Ti5Ru6Al in No. 71, (001) surface plane
functional: DFT-r2SCAN
surface energy γ: 2.72 J/m^2

Gd2HgS4 in No. 227
functional: DFT-HSE06
theoretical smallest direct gap: 1.17 eV
theoretical electronic band gap E_g with SOC included: 1.12 eV

Li4Zr3O8 in No. 13
functional: r2SCAN+rVV10
B_0: 120 GPa

Bi5Ir2O12 in No. 12, compare: mixture
functional: DFT (LDA)
V_0 (LDA): 13.98 Å^3/atom
LDA-calculated formation enthalpy ΔH_f at 0 K: -1.339 eV per atom
largest atomic magnetic moment in the local density approximation: 0.00 μ_B

La3FeBr3 in No. 11
functional: r2SCAN+rVV10
shear modulus μ: 16 GPa
E-modulus: 40 GPa

As2TeSe2 in No. 14
functional: r2SCAN+rVV10
formation enthalpy: -0.10 eV per atom

Lu2V2O7 in No. 12
functional: r2SCAN+rVV10
remark: the magnetic order is undecided
maximum local magnetic moment: 0.77 μ_B
saturation magnetization: 0.15 T
energetic preference for ferromagnetism over the lowest-lying alternative ordering: 0.0 meV per magnetic atom
experiment: Lu2V2O7 (Fd-3m): ordered moment 0.97 μB (powder, for V, 5 K, SQUID saturation moment per V), net moment 0.176 μB/atom (at 5 K, by magnetisation measurements, on a polycrystal)

Er5As4Se in Immm, (010) surface
functional: RPBE
adsorption energy of atomic nitrogen at the GGA-RPBE level: 0.78 eV

Hf4Fe4Ge7 in I4/mmm
functional: DFT-r2SCAN
volume: 15.3 Å^3/atom

K2Ga3 in No. 139
functional: r2SCAN+rVV10
B_0: 28 GPa

LiNb7O12 in No. 14
functional: DFT-r2SCAN
formation enthalpy: -2.59 eV per atom

Zr6N5 in No. 12
functional: DFT-r2SCAN
mass per unit volume: 7.06 g cm⁻³
signed distance to the hull of all other phases (positive above): -1 meV atom⁻¹
atomisation energy per atom: 7.07 eV per atom
electronic density of states at the Fermi level N(E_F): 0.38 per eV per atom